Computed values

rev-vdW-DF2 predicts that LiGa$_{2}$Sn (space group Fm$\bar{3}$m, No. 225) (remark: doubtful) has a DOS near E$_{F}$ (about ±0.2 eV) of 0.493 states/eV per atom and a mean carrier speed at the Fermi energy of 8.222 10⁵ m/s. DFT (PBEsol) predicts that ordered Sc$_{0.5}$In$_{0.5}$N (space group P3m1, No. 156) has a static dielectric constant κ of 13.1. PBE+D3 gives ordered Ga$_{0.5}$Al$_{0.5}$Sb (space group P$\bar{4}$m2, No. 115) ((001) plane strained biaxially by +1.2%) a conduction-band effective mass of 0.03 m₀. r2SCAN meta-GGA gives CsCl-type CoAl ((001) plane strained biaxially by +0.8%) an in-plane ρλ product of 18.39 10⁻¹⁶ Ω m², a product of resistivity and electron mean free path along the c direction of 21.24 10⁻¹⁶ Ω m², a strain energy of 1.749 meV per atom and a mean in-plane stress σ$_{∥}$ (positive = tensile) of 3.006 GPa. rev-vdW-DF2 gives BN (space group P$\bar{6}$m2, No. 187) a Hill shear modulus of 95.18 GPa, a Young's modulus (Voigt–Reuss–Hill average) of 232.3 GPa, a C11 of 882.2 GPa, a C12 of 199.7 GPa and a C13 of -0.49 GPa. When BN (hexagonal, P63/mmc) is measured, the Young's modulus is 85.91 GPa (ceramic, 296 K, hot-pressed, anisotropic, parallel direction). When BN (zincblende, F-43m) is measured, the shear modulus is 399 GPa (single crystal, Brillouin scattering). DFT (PBE) gives 2H-Ag ((0001) plane strained biaxially by +1%) (remark: without LO-TO splitting) a highest optical phonon frequency at Γ of 173 1/cm. PET-OMAD-S (machine-learned potential) gives wurtzite AlN (space group P6$_{3}$mc, No. 186) ((0001) plane strained biaxially by -1.2%) a directionally averaged lattice thermal conductivity κ$_{L}$ at 300 K of 314.4 W m⁻¹ K⁻¹, a lattice thermal conductivity κ$_{⊥}$ (normal to c) at 300 K of 327.4 W m⁻¹ K⁻¹, a lattice thermal conductivity κ$_{L}$ along c at 300 K of 288.5 W m⁻¹ K⁻¹ and a mean κ$_{lat}$ of the monoisotopic crystal at T = 300 K of 314.9 W m⁻¹ K⁻¹. Experimentally, unstrained AlN (P63mc) has a thermal conductivity of 180 W/(m K) (substrate ceramic), a thermal conductivity of 170 W/(m K) (packaging ceramic) and a thermal conductivity of 170 W/(m K) (manufacturer's data). DFT (PBEsol) gives NiWMoAl (space group F$\bar{4}$3m, No. 216) a theoretical density of 10.78 g/cm^3, a mean nearest-neighbour (NN) spacing of 2.635 angstrom, an a of 6.085 angstrom and an average Ni-site bond length (8 nearest neighbors) of 2.635 angstrom. DFT (PBEsol) gives ordered W$_{0.8}$Mo$_{0.2}$ (space group R$\bar{3}$m, No. 166) a cell volume per atom of 15.6 Å3/atom. DFT (PBEsol) gives anatase-type ZrO2 (space group I41/amd) an incompressibility of 184 GPa. As measured, ZrO2 (P21/c) has a bulk modulus of 187 GPa (single crystal, average of single-crystal elastic constants from Brillouin scattering). DFT (PBEsol) gives cristobalite-type BPO$_{4}$ (space group I$\bar{4}$, No. 82) ((001) plane strained biaxially by +1.5%) a conduction-band effective mass of 0.58 m₀. DFT (PBEsol) gives NbTi3N4 (space group Cmmm) a theoretical density of 6.317 g/cm^3, a mean nearest-neighbour (NN) spacing of 2.106 angstrom, an a of 6.027 angstrom, a lattice parameter b of 8.494 angstrom, a c-axis lattice parameter of 3.005 angstrom and an average Nb-site bond length (6 nearest neighbors) of 2.164 angstrom. PET-MAD-S 1.6 (machine-learned potential) gives magnesite (MgCO$_{3}$) (space group R$\bar{3}$c, No. 167) a cell volume per atom of 9.3 Å3/atom. When it is measured, the volume is 9.32 Å³/atom (diffraction). rev-vdW-DF2 predicts that TiPdSi (space group F$\bar{4}$3m, No. 216) has a ΔH$_{f}$ of -0.64 eV per atom. r2SCAN meta-GGA gives HfNbC2 (space group P4/mmm) (1 + 1 superlattice) an incompressibility of 278 GPa. HSE06 hybrid DFT predicts that O3-NaScO$_{2}$ has a calculated minimum direct band gap of 6.613 eV.